DFT results

BEEF-vdW run on Ti2SnC MAX phase [P63/mmc] finished: formation energy = -0.69 eV/atom
DFT-PBEsol run on LiBaB9O15 [R-3c] finished: formation energy = -2.59 eV/atom
optB88-vdW run on LaIr3 [R-3m] finished: formation energy = -0.59 eV/atom
DFT-PBEsol run on ordoñezite (ZnSb2O6) finished: formation energy = -1.47 eV/atom
DFT-PBE run on A15 Nb3Pb [Pm-3n] finished: formation energy = 0.12 eV/atom; vs measured: formation enthalpy -41.6 kJ/mol (high-temperature direct synthesis calorimetry)
BEEF-vdW run on Cr2AlC MAX phase [P6_3/mmc] finished: formation energy = -0.15 eV/atom
vdW-DF2 run on EuCdGeS4 [Ama2] finished: formation energy = -1.04 eV/atom
rVV10 run on AuSe [C2/m] finished: formation energy = -0.06 eV/atom; vs measured: formation enthalpy -7.9 kJ/mol (monoclinic, 298 K)
r²SCAN+D3 run on orthorhombic CaCl2 [Pnnm] finished: formation energy = -2.81 eV/atom; vs measured: formation enthalpy -190.6 kcal/mol (291 K)
r²SCAN0 run on mullite-type Bi2Fe4O9 finished: formation energy = -1.78 eV/atom
vdW-DF-cx run on CsGdCdSe3 [Cmcm] finished: formation energy = -1.40 eV/atom
DFT-HSE06 run on orthorhombic CaBr2 finished: formation energy = -2.22 eV/atom; vs measured: formation enthalpy -682.8 kJ/mol